Simulation summary

Within DFT (LDA), C5 W6 in C2/m (+0.5% uniaxial strain along [100]) is found to have an a of 5.274 Å, a unit cell dimension b of 9.077 Å, a unit cell dimension c of 5.221 Å, a calculated density of 16.39 g/cc, a nearest-neighbor distance averaged over all atoms of 2.134 Å and a minimum first-shell coordination distance d_min of W of 2.112 Å.
Experimentally, Cs2 Ge1 I6 Sn1 (alloy, R3m) has a band gap of 1.5 eV (film, optical absorption). Cs2 Ge1 I6 Sn1 in P4/m (-3% uniaxial strain along [100]) was studied in HSE06@PBE, where its calculated bandgap equals 0.63 eV.
Within optB88-vdW, Hf2TiSiO8 in I-4m2 (-2.4% uniaxial strain along [110]) is found to have a volume per atom of 11.4 Å3/atom.
Cd1 P1 Ru1 Sb1 in R3m was studied in DFT-PBE, where its calculated bandgap equals 0.00 eV.
Hf1 O6 Pb2 Zr1 in Cm was studied in DFT-PBEsol (remark: doubtful), where its electron effective mass equals 0.36 mₑ.
Within GFN1-xTB (tight binding), Al2 Ga1 In2 P5 in Cm is found to have an arithmetic mean of the Voigt and Reuss shear moduli of 32.81 GPa and a VRH-averaged elastic modulus E of 85.28 GPa.
MgCoO2 in P3m1 was studied in PET-OMat-S (machine-learned potential) (remark: not the ground state), where its arithmetic mean of the Voigt and Reuss shear moduli equals 36.19 GPa, its VRH-averaged elastic modulus E equals 98.72 GPa, its C11 equals 179.7 GPa, its C12 equals 107.9 GPa, its C13 equals 92.98 GPa and its C33 equals 149.2 GPa.
When HfN (Fm-3m) is measured, the bulk modulus is 306 GPa (rock salt). Within DFT-PBEsol, rock-salt hafnium(III) nitride is found to have a B_0 of 292 GPa.
ScBN2 in P3m1 was studied in DFT-PBEsol, where its direction-averaged hole mass m_h (harmonic mean) equals 0.974 mₑ.
Hf1 N3 Nb2 in Immm (on the lattice of HfZr2N3) was studied in DFT-PBEsol, where its calculated bandgap equals 0.00 eV.
Within PET-MAD-S 1.6 (machine-learned potential), Co1 Ni3 Si4 in R3 (-1% uniaxial strain along [0001]) is found to have a strain energy of 0.413 meV atom⁻¹ and a tension-positive uniaxial stress of -1.271 GPa.
Ga1 N5 Sc4 in C2/m (-1% biaxial strain in the (100) plane) was studied in PET-OMat-S (machine-learned potential), where its volume per atom equals 11.1 Å3/atom.
Within r²SCAN+rVV10, Ta2NbC3 in C2/m (Immm order) is found to have a density of electronic states g(E) within roughly 0.4 eV on either side of the Fermi level of 0.316 states/eV per atom.
C8 Nb1 Si7 in P3m1 was studied in SevenNet-l3i5 (machine-learned potential), where its arithmetic mean of the Voigt and Reuss shear moduli equals 101.8 GPa, its VRH-averaged elastic modulus E equals 261.5 GPa, its C11 equals 373.1 GPa, its C12 equals 139.6 GPa, its C13 equals 98.74 GPa and its C33 equals 402.4 GPa.
Within SevenNet-0+D3(BJ) (machine-learned potential), Mo1 S4 W1 in P-3m1 (+1% biaxial strain in the (0001) plane) is found to have a strain energy of 3.129 meV atom⁻¹ and a mean in-plane stress σ_∥ (positive = tensile) of 2.834 GPa.
Within DFT-PBEsol, K1 O6 Sc1 Ti2 in P4/mmm is found to have a volume per atom of 11.3 Å3/atom.
Al1 La1 O6 Sc1 Y1 in R3 was studied in DFT-r2SCAN, where its volume per atom equals 11.8 Å3/atom.
Within MACE-MPA-0 (machine-learned potential), sodium lanthanum titanate in P4/mmm is found to have a min. optical phonon freq. at Γ (imag. as negative) of -40.67 1/cm.
A 2D sheet of Pt1 Se1 was studied in DFT-PBEsol, where its density of electronic states g(E) within roughly 0.2 eV on either side of the Fermi level equals 0.598 states/eV per atom.
Br12 Pt1 Rb4 Ti1 in P-3m1 was studied in DFT-HSE06, where its calculated bandgap equals 2.35 eV.
Co1 K3 Ni1 O4 in Cmcm was studied in PBE+U, where its a equals 6.153 Å, its unit cell dimension b equals 9.095 Å and its unit cell dimension c equals 10.78 Å.
C1 Hf1 N2 Nb2 in I4/mmm was studied in DFT-PBE, where its E_form equals -1.05 eV atom⁻¹.
Al5 As3 Ga1 P3 in P3m1 (-1% biaxial strain in the (0001) plane) was studied in DFT-r2SCAN, where its static ε_r equals 10.1.
In4 S2 Se1 Te1 in Pm was studied in MACE-MPA-0 (machine-learned potential) (remark: doubtful: it relaxed to a cell whose proportions differ from the given one's by over 8%), where its min. optical phonon freq. at Γ (imag. as negative) equals 32.98 1/cm.